Within r2SCAN meta-GGA, Ca3La3(BO3)5 [P63mc] is found to have a volume of 12 Å³/atom. In experiments on Ca3La3(BO3)5 (P63mc), the volume is 11.81 Å³/atom (diffraction).